Calculated properties

Task: estimate the PBEsol result for In2NP (R3m, no. 160).
Answer: volume 20.1 Å³/atom

Task: estimate the LDA result for Cs2RbTlCl4 (I4/mmm, no. 139) (+2% uniaxial strain along [001]).
Answer: lowest optical phonon at the zone centre (negative if imaginary) -44.04 cm⁻¹

Task: estimate the r²SCAN result for ordered Hf0.5Zr0.5O2 (Cmmm, no. 65) (+1.5% biaxial strain in the (100) plane).
Answer: longest distance from Hf to its first shell of neighbours 2.116 Å and strain normal to the (100) plane -0.600 %

Task: estimate the PET-MAD-S 1.6 (machine-learned potential) result for Mg3HgZn4Se8 (P3m1).
Answer: volume 24.9 Å³/atom

Task: estimate the r²SCAN result for SrCaCdTeO6 (Cm, no. 8).
Answer: mean electron effective mass 0.39 m_e

Q: What does evGW@r2SCAN give for tetradymite-type Bi2Te2Se (-1.5% uniaxial strain along [1-100])?
A: The calculated band gap is 0.74 eV.
Experiment gives unstrained Bi2Te2Se (kawazulite, rhombohedral tetradymite-type, R-3m) a band gap of 0.3 eV (single crystal, 295 K, infrared reflectance with Kramers-Kronig analysis).

Task: estimate the TASK result for Cd3HgSTe3 (P3m1).
Answer: mean electron effective mass 0.11 m_e

Task: estimate the PBEsol result for Mg3Sc4Zr (P4/mmm).
Answer: formation energy -0.03 eV/atom

Task: estimate the r²SCAN result for FeNiSi8 (Cmmm, no. 65).
Answer: elastic Debye temperature 656.2 K

Task: estimate the r2SCAN+SOC result for CdPbS2 (R3m, no. 160) (on the lattice of CdHgS2).
Answer: calculated band gap 1.01 eV

Task: estimate the PET-OMAD-S (machine-learned potential) result for chalcopyrite ZnSnAs2 (I-42d, no. 122).
Answer: volume 25.1 Å³/atom
In experiments on it, the volume is 25.04 Å³/atom (diffraction).

Q: What does HSE06 give for TiSiC2 (P3m1, no. 156) (-2% uniaxial strain along [0001])?
A: The lattice constant a is 3.246 Å, the lattice constant c is 5.003 Å, the density is 3.637 g/cm³, the mean distance to the nearest neighbour is 1.906 Å, the shortest distance from Ti to its first shell of neighbours is 1.956 Å and the longest distance from Ti to its first shell of neighbours is 2.092 Å.

Q: What does LDA give for NaSrInF6 (P312, no. 149)?
A: The calculated smallest direct gap is 5.655 eV.

Task: estimate the PBEsol result for Ga5PAsSb3 (R3m, no. 160) (+1.6% biaxial strain in the (10-10) plane).
Answer: volume 26.2 Å³/atom

Q: What does r²SCAN give for ScInS2 (P63/mmc)?
A: The calculated smallest direct gap is 1.634 eV.

Q: What does LDA give for GaAlBP3 (P3m1) (+0.75% biaxial strain in the (0001) plane)?
A: The calculated band gap is 0.93 eV.

Q: What does GFN1-xTB (tight binding) give for Ir7Cu (Fm-3m, no. 225) (remark: without LO-TO splitting)?
A: The highest zone-center phonon frequency is 156 cm-1.

Task: estimate the HSE06 result for CsRbSr2P2 (P4mm, no. 99) (on the lattice of CsRbSr2As2).
Answer: calculated band gap 1.46 eV

Q: What does PBEsol give for BeZn4Se3Te2 (Imm2, no. 44) (-1.5% uniaxial strain along [010])?
A: The energy relative to the unstrained cell is 1.357 meV/atom and the uniaxial stress, positive in tension is -1.250 GPa.

Task: estimate the HSE06 result for NbRu5 (P-62m, no. 189).
Answer: bulk modulus 318 GPa

Task: estimate the vdW-DF2 result for Tl2ZrF6 (P-3m1, no. 164) (+3% biaxial strain in the (0001) plane, other dimensions held).
Answer: calculated band gap 5.11 eV

Q: What does PET-OMat-S (machine-learned potential) give for Ta3V2CN4 (P-6m2)?
A: The volume is 10.2 Å³/atom.

Q: What does PBEsol give for Eu4STe3 (C2/m)?
A: The density is 7.047 g/cm³, the mean distance to the nearest neighbour is 3.033 Å, the lattice constant a is 14.61 Å, the lattice constant b is 4.386 Å, the lattice constant c is 7.647 Å and the β of the conventional cell is 100.3 °.

Q: What does r²SCAN give for Mg2Zn2S3Se (Pm, no. 6) (-1.6% uniaxial strain along [010])?
A: The lattice constant a is 6.473 Å, the lattice constant b is 3.897 Å, the lattice constant c is 6.911 Å, the density is 3.377 g/cm³, the mean distance to the nearest neighbour is 2.375 Å and the shortest distance from Se to its first shell of neighbours is 2.436 Å.